Computed values

CsCl-type LiPd [Pm-3m], biaxially strained by +2% in the (111) plane; MS-B86bl; mean atomic volume: 13.5 Å³/atom [experiment: unstrained LiPd (Pm-3m): volume 13.31 Å³/atom (diffraction)]
FrRbAg2Te2 [P-3m1]; PET-MAD-S 1.6 (machine-learned potential); mean atomic volume: 37.0 Å³/atom
Ba2ScO3F [P4/nmm]; DFT (PBEsol); mean atomic volume: 16.3 Å³/atom
MgScCu2 [P63/mmc]; r2SCAN meta-GGA; mean atomic volume: 16.5 Å³/atom